Simulation summary

Formula; Space group; Functional; Result; lab value
Rb2SnI4Cl2; I4/mmm; DFT (r2SCAN); V/N 40 Å³/atom; -
Tl2Co2Te2Cl; Cmmm; r²SCAN+rVV10; V/N 25 Å³/atom; -
CsU2Se6; Immm; r²SCAN+rVV10; V/N 30 Å³/atom; -
Cs2MgPd3Tl4; R-3m; DFT (r2SCAN); V/N 30 Å³/atom; -
Rb2CoPtF6; P4/mmm; r²SCAN+U; E_form -2.2 eV/atom; -
Na2PoI6; P-31m; hybrid DFT (HSE06); calculated bandgap energy 2.4 eV; -
Li2Ag5F12; P-1; DFT (r2SCAN); E_form -1.7 eV/atom; -
LiMgMnH6; I-4m2; DFT (r2SCAN); calculated bandgap energy 0.5 eV; -
CdSeSO7; P-1; DFT (r2SCAN); "elastic shear modulus 11 GPa; E-modulus 24 GPa"; -
Ba2CuAlS4; Fddd; hybrid DFT (HSE06); V/N 25 Å³/atom; -
perovskite FeTiO3; Pnma; r²SCAN+U; calculated min. direct gap 1.52 eV; -
cubic perovskite CsCaCl3; Pm-3m; the RPA on formation and cohesion (on PBEsol's orbitals); "RPA-calculated E_form -2.59 eV/atom; RPA cohesive energy 3.65 eV/atom"; -
TcClF3; P-4c2; hybrid DFT (HSE06); calculated bandgap energy 3.0 eV; -
Hf2In3C; P6_3/mmc; DFT (r2SCAN); calculated bandgap energy 0.0 eV; -
NaCaSiO3(OH); P2_1; hybrid DFT (HSE06); calculated min. direct gap 6.29 eV; -
LuCo2B2; I4/mmm; DFT (r2SCAN); bulk modulus B0 153 GPa; -
Na2GeP2Se6; C2/m; r²SCAN+rVV10; V/N 26 Å³/atom; -
CeNi5Sn3; Cmcm; DFT (r2SCAN); V/N 17 Å³/atom; -
NbMoBe4C4; P63/mmc; DFT (r2SCAN); magnetic moment per atom 0.0 μB/atom; -
H3BOF4; R3; DFT (PBE); "volumetric mass density 1.43 g/cm³; energy relative to the most stable decomposition products -25 meV atom⁻¹; E_coh per atom 4.33 eV/atom"; -
NaU2Cl6; P-3; DFT (r2SCAN); "volumetric mass density 5.39 g/cm³; energy relative to the most stable decomposition products 95 meV atom⁻¹; E_coh per atom 4.29 eV/atom; electronic density of states at the Fermi level N(EF) 0.89 per eV per atom"; -
Mn2O3(OH); Pm; r²SCAN+U; E_form -1.7 eV/atom; -
Cs2CrI4; P4/mmm; DFT (r2SCAN); V/N 53 Å³/atom; -
Fe5AsS4; P4/n; r²SCAN+rVV10; calculated bandgap energy 0.5 eV; -
Ca2La7Cu2Sb9; P-3; DFT (PBE); magnetic moment per atom 0.0 μB/atom; -
Zn2In2S5; P6_3mc; r²SCAN+rVV10; V/N 22 Å³/atom; Zn2In2S5 (R3m): volume = 22.00 Å³/atom (diffraction)
KCrBr3; C2/c; DFT (r2SCAN); calculated min. direct gap 1.09 eV; -
chalcopyrite CuAlSe2; I-42d; HSEsol; "calculated min. direct gap 2.29 eV; volumetric mass density 4.85 g/cm³; energy relative to the most stable decomposition products -80 meV atom⁻¹"; band gap = 2.65 eV, density = 4.69 g/cm³ (chalcopyrite, 298 K)
Li2MnO2; P4_2/nmc; DFT (r2SCAN); "maximum local moment m_max 3.92 μB; μ_0M_s 0.00 T; FM stabilisation energy against the most favourable competing order -174.8 meV per magnetic atom"; -
Rb2PtTe; Cmcm; hybrid DFT (HSE06); calculated min. direct gap 2.11 eV; -
Ba3BiO3Br3; Pnma; r²SCAN+rVV10; "volumetric mass density 5.54 g/cm³; energy relative to the most stable decomposition products -29 meV atom⁻¹; E_coh per atom 4.72 eV/atom"; -
Mg3PoSe2; Cmc2_1; hybrid DFT (HSE06); calculated min. direct gap 2.75 eV; -